Calculated properties

AlMo5W3 (space group Imm2) by PBEsol => volume 15 A^3/atom
SrLa2SnO6 (space group R3, rhombohedral) by mBJ (remark: doubtful) => directionally averaged hole effective mass (harmonic mean) 2.093 m0
BaGe3O4 (space group P-62c), +2.4% biaxial strain in the (10-10) plane by r²SCAN => volume 17 A^3/atom
ferroelectric LiTaO3 (space group R3c), +2.25% shear strain between [0001] and [11-20] by HSE06 (remark: doubtful) => directionally averaged hole effective mass (harmonic mean) 2.048 m0
ruthenium monophosphide (RuP) (space group Pnma, orthorhombic), at 8 GPa by optB88-vdW => DOS within ~0.2 eV of E_F 0.528 states/eV per atom
CaMn2P2 (space group I4/mmm, tetragonal), -1% biaxial strain in the (001) plane by LDA => DOS within ~0.2 eV of E_F 0.778 states/eV per atom, spin polarisation in the vicinity of the Fermi level -28.49 %, largest local magnetic moment (spin contribution) 0.951 μ_B; vs experiment: unstrained CaMn2P2 (P-3m1): ordered moment 4.2 μB (single crystal, for Mn, 6 K, single-crystal neutron diffraction)
YTiGe (space group I4/mmm, tetragonal) by PBEsol+DMFT => largest lasting magnetic moment of any d shell in the paramagnetic regime 0.541 μ_B, max. d-shell μ_inst 1.701 μ_B, quasiparticle mass enhancement 1.291
Pt6GaGe (space group I-42m), +0.8% biaxial strain in the (001) plane by HSE06 => volume 15 A^3/atom
AgCu2Al3In (space group Amm2, orthorhombic) by mBEEF (remark: doubtful: it includes the strain energy of another functional's geometry) => heat of formation 0.0 eV atom⁻¹
TaNbMn (space group Imma, orthorhombic) by PBEsol => heat of formation 0.0 eV atom⁻¹
MgMn2Hg2Te5 (space group Imm2) by HSE06 => net magnetization 1.0 μB per atom
Ni2Fe3Co2 (space group Imm2) by MACE-MPA-0 (machine-learned potential) => compression modulus 166 GPa
VAg8 (space group I4/mmm, tetragonal), spins alternating (110) planes by PBEsol => DOS within ~0.4 eV of E_F 0.648 states/eV per atom, largest local magnetic moment (spin contribution) 2.519 μ_B, ΔE with respect to the FM-initialized state 57.31 meV per V atom
Ti4AuAl3 (space group P4/mmm, tetragonal) by r²SCAN => volume 16 A^3/atom
ScSeF (space group Pmmn, orthorhombic) by rev-vdW-DF2 => heat of formation -2.7 eV atom⁻¹
C2I4O2Pt2 (space group C2/c), at 2 GPa by r²SCAN+rVV10 (remark: doubtful) => CBM effective mass 1.26 m0